crystal, symmetry, case, experiment, method, result
MgO, #225, "+2.4% biaxial strain in the (001) plane, other dimensions held", unstrained MgO (Fm-3m): band gap = 7.8 eV, GLLB-SC, calculated band gap 7.73 eV
TaAgCo2, #123, -, -, SevenNet-0 (machine-learned potential), volume 13.9 Å³/atom